Experiment gives unstrained AgBiSe2 (P-3m1) a band gap of 0.6 eV (at an unstated temperature). PBEsol predicts that AgBiSe2 (silver bismuth selenide) [R-3m] (on the lattice of AgBiS2) has a computed bandgap energy of 0.00 eV. r2SCAN gives LiAsF6 (lithium hexafluoroarsenate) [R-3] (remark: doubtful: two programs disagree under PBEsol) a V/N of 11.2 Å^3/atom. PBE predicts that AlHfC2 [P-6m2] has a V/N of 13.5 Å^3/atom. In experiments on TiNiSn (F-43m), the volume is 17.47 Å³/atom (diffraction). PBE predicts that half-Heusler titanium nickel tin has a V/N of 17.5 Å^3/atom. PET-OMAD-S (machine-learned potential) predicts that TiSi2C3 [I-4m2] (remark: without LO-TO splitting) has a highest phonon wavenumber at q = 0 (without LO–TO splitting) of 816 1/cm. PBE predicts that La3LuS4 [Pm-3m] has a formation energy of -2.02 eV/atom. LDA predicts that Zr2RuB [P6_3/mmc] has a D(E) averaged from about 0.2 eV below to about 0.2 eV above EF of 0.852 states/eV per atom. Measurements on unstrained ZnS (2H, P63mc) find a band gap of 3.91 eV (2 K, gap at Gamma). r2SCAN predicts that wurtzite ZnS [P63mc] (-3% biaxial strain in the (0001) plane) has a computed direct gap Eg,dir of 2.763 eV.